Calculated properties

Nb3Te4Se2 in C2/m was studied in r2SCAN+rVV10, where its K0 equals 41 GPa.
Within r2SCAN+U, Li2Mg5Si4O14 in P-1 (ISPIN = 1) is found to have a K0 of 87 GPa.
Ba3Gd2O5(O2) in C2/m was studied in r2SCAN, where its K0 equals 76 GPa.
As measured, CdSe (wurtzite, P63mc) has a bulk modulus of 53 GPa. cubic cadmium selenide in F-43m was studied in r2SCAN+rVV10, where its K0 equals 54 GPa.
Within r2SCAN, La2YO3 in P-3m1 is found to have a K0 of 135 GPa.
Within r2SCAN+rVV10, Mg2CdBi2 in P3m1 is found to have a K0 of 43 GPa.
AgZn3InS5 in P1 was studied in r2SCAN, where its K0 equals 70 GPa.
BaLaNb2O6 in P4/mmm was studied in PBEsol, where its K0 equals 192 GPa.
Ca2Bi2O5 in P-1 was studied in r2SCAN+rVV10, where its K0 equals 57 GPa.
TaNb4Sb2 in I4/mmm was studied in r2SCAN+rVV10, where its K0 equals 81 GPa.
Within r2SCAN, Fe3GaGe2 in P6/mmm is found to have a K0 of 127 GPa.
Within r2SCAN, monoclinic V6C5 in C2/m is found to have a K0 of 248 GPa.